Calculations on hexagonal ZrHf in P-6m2 (under biaxial strain of -3% in the (0001) plane) with DFT (r2SCAN) yield a lowest Γ-point phonon frequency excluding acoustic modes (imaginary reported as negative) of 85.91 cm-1.
With rVV10, we obtain for WMo2VSe8 in P-6m2 (+1.5% biaxial strain in the (0001) plane, other dimensions held) a net magnetization of 0.07 Bohr magnetons per atom.
With DFT (PBEsol), we obtain for rhombohedral Y2O3 in R-3c (under biaxial strain of +1.5% in the (0001) plane) a theoretical direct band gap of 4.173 eV. As measured, unstrained Y2O3 (Ia-3) has a band gap of 5.6 eV (approximate value).
Calculations on monoclinic Al5In3Sb8 in Cm with optB88-vdW yield a theoretical direct band gap of 0.660 eV.
Calculations on K2V3O8 in P4bm with PBE+U yield a cell volume per atom of 17.2 Å^3/atom.
With PET-OMAD-S (machine-learned potential), we obtain for R8 Si in R-3 (-1% uniaxial strain parallel to [0001]) (remark: without LO-TO splitting) a highest optical phonon frequency at Γ of 480 cm-1. In experiments on unstrained Si (diamond cubic, Fd-3m), the highest zone-centre phonon is 520 cm⁻¹ (single crystal, micro-Raman).
Calculations on a 2D form of In4SSe2Te3 (at the lattice parameters of Sb4SSe2Te3) with DFT (PBE) yield a theoretical band gap of 0.26 eV.
Calculations on BaSrIrO4 in I4mm with DFT (PBE) yield a DOS within ~0.2 eV of EF of 0.531 states/eV per atom.
Calculations on Hf2MoCN2 in P3m1 with DFT (PBEsol) yield a DOS within ~0.2 eV of EF of 0.350 states/eV per atom.
With DFT (PBEsol), we obtain for InGa2PBi2 in I-4m2 (-3% biaxial strain in the (001) plane) a strain component in the direction normal to (001) of 3.495 %.
With DFT (LDA), we obtain for monoclinic TaWS2Te2 in Pm a cell volume per atom of 21.8 Å^3/atom.
Calculations on ZrO2 in P42/nmc (+1.2% uniaxial strain along [001]) with DFT (PBEsol) yield a length of lattice vector a of 3.582 angstrom, a lattice parameter c of 5.238 angstrom, a density ρ of 6.088 g/cm³, a mean nearest-neighbour (NN) spacing of 2.072 angstrom, a minimum first-shell distance around Zr of 2.072 angstrom and a longest center-to-vertex distance in the Zr coordination polyhedron of 2.072 angstrom. Measurements on unstrained ZrO2 (P42/nmc) find a = 3.596, c = 5.177 Å (diffraction). Measurements on unstrained ZrO2 (tetragonal, P42/nmc) find a density of 6.09 g/cm³ (ceramic, Y2O3-stabilised).
Calculations on orthorhombic FeCo in Cmmm (under biaxial strain of -3% in the (001) plane) with DFT (PBEsol) yield a net magnetization of 2.11 Bohr magnetons per atom. In experiments on unstrained FeCo (phase not stated), the saturation moment per atom is 2.4 μB (293 K).
Calculations on Ni6Ge2P in P-62m with DFT (PBEsol) yield a DOS within ~0.2 eV of EF of 0.226 states/eV per atom.
Calculations on trigonal ZnHg2Mg3S6 in P3m1 with HSE06+D3(BJ) yield a theoretical band gap of 1.97 eV.
Calculations on cubic PtK2H6 in Fm-3m with hybrid DFT (HSE06) yield a theoretical band gap of 5.05 eV.